Ag2LiAsTe2Se2 [C2]
functional: PET-OMAD-S (machine-learned potential)
K0: 36 GPa

In3GaAsSb3 [R3m]
functional: HISS
atomic volume: 31.2 A^3/atom

AuAsTe [Cm]
functional: optB88-vdW
ΔHf: -0.02 eV atom⁻¹

LiLu2NbO6 [R3]
functional: r2SCAN
D_calc: 7.172 g/cm3
average nearest-neighbour interatomic distance: 2.005 Å
lattice constant a: 5.444 Å
c: 14.77 Å
average Lu-site bond length (6 nearest neighbors): 2.226 Å

GaP [Pa-3], on the lattice of GaAs
functional: HSE06
calculated band gap: 0.59 eV
experimental value: unstrained GaP (phase not stated): band gap 2.26 eV (near room temperature)

Ba2RuBO6 [Fm-3m]
functional: MACE-MPA-0 (machine-learned potential)
remark: not the ground state; without LO-TO splitting
maximum zone-center phonon frequency (no LO-TO splitting): 566 cm-1

Au2HgSiTe4 [I-42m]
functional: r2SCAN
atomic volume: 31.0 A^3/atom

antiperovskite Ca3SnO, -0.75% biaxial strain in the (111) plane
functional: vdW-DF2
atomic volume: 23.2 A^3/atom
experimental value: unstrained Ca3SnO (Pm-3m): volume 22.59 Å³/atom (diffraction)

Bi4Sb2S3 [P-3m1]
functional: HSE06+D3
calculated band gap: 0.75 eV

Sc2HgAl [P4/mmm]
functional: HSE06
mean density of states in a window of roughly ±0.4 eV centred on EF: 0.467 states/eV per atom

Ca3Zn5S5Se3 [P3m1]
functional: r2SCAN0
calculated band gap: 3.29 eV

TeO3 (tellurium trioxide) [R-3c], at 6 GPa
functional: r2SCAN
lattice constant a: 4.821 Å
c: 13.02 Å
D_calc: 6.676 g/cm3
average nearest-neighbour interatomic distance: 1.903 Å
shortest O–neighbor distance in the first coordination shell: 1.903 Å
distance from oxygen to the furthest atom in its first coordination sphere: 1.903 Å
experimental value: TeO3 (R-3c) at ambient pressure: a = 4.896, c = 13.022 Å (diffraction), density 5.07 g/cm³

RuRhPt2Al4 [P4mm]
functional: PBEsol
elastic constant C33: 373.0 GPa
elastic constant C44: 100.8 GPa
Hill-averaged Poisson ratio: 0.335

CoGaS [Pmn21]
functional: HSE06
lowest optical phonon frequency at Γ (imaginary shown as negative): 82.35 cm-1

KCd4Sb3 [P4/mmm]
functional: LDA
K0: 34 GPa

W2TaNbC4 [Pmmm]
functional: PET-OMAD-S (machine-learned potential)
atomic volume: 10.6 A^3/atom

YSbO3 [R3m]
functional: MACE-MPA-0 (machine-learned potential)
lowest optical phonon frequency at Γ (imaginary shown as negative): 127.9 cm-1

Au2C [P63/mmc]
functional: HSE06
atomic volume: 14.4 A^3/atom

LiYAuIn [F-43m]
functional: M06-SX
calculated min. direct gap: 1.265 eV

BaAgP [P-6m2]
functional: MS-PBEl
atomic volume: 26.5 A^3/atom
experimental value: BaAgP (P63/mmc): volume 25.76 Å³/atom (diffraction)

MgTlAs [P4/nmm]
functional: LDA
atomic volume: 23.3 A^3/atom

ScZr3 [Pmm2]
functional: HSE06
remark: doubtful: the average over energy may be far from the value at the Fermi level itself, and can even change the other way
mean density of states in a window of roughly ±0.2 eV centred on EF: 0.595 states/eV per atom
mean Fermi speed: 3.640 10⁵ m/s

Mg5SSe4 [Immm]
functional: r2SCAN
remark: doubtful
average electron effective mass: 0.31 m_0

MgY2ScN [P4/mmm]
functional: optB86b-vdW
atomic volume: 21.2 A^3/atom

In2GaAlSb4 [P3m1]
functional: r2SCAN
lowest optical phonon frequency at Γ (imaginary shown as negative): 30.52 cm-1

NaBC [P-6m2]
functional: r2SCAN
lowest optical phonon frequency at Γ (imaginary shown as negative): 229.9 cm-1

CuAl4 [R-3m]
functional: PBEsol
elastic constant C33: 165.9 GPa
elastic constant C44: 38.72 GPa
Hill-averaged Poisson ratio: 0.328
polycrystalline longitudinal sound velocity: 6.163 km s⁻¹
transverse elastic wave velocity in the polycrystal: 3.122 km s⁻¹
Debye temperature derived from elastic moduli: 421.9 K

ZrPbTeSe6 [Cm]
functional: WC
calculated band gap: 0.00 eV

Ca3PbO5 [P-43m]
functional: BEEF-vdW
calculated min. direct gap: 0.753 eV

PtRh5 [P-62m]
functional: HSE06
mean density of states in a window of roughly ±0.2 eV centred on EF: 1.591 states/eV per atom

WZrC2 [P-6]
functional: PET-OMat-S (machine-learned potential)
ΔHf: -0.07 eV atom⁻¹

LaCu2InO4 [P-3m1]
functional: vdW-DF-C09
remark: without LO-TO splitting
maximum zone-center phonon frequency (no LO-TO splitting): 691 cm-1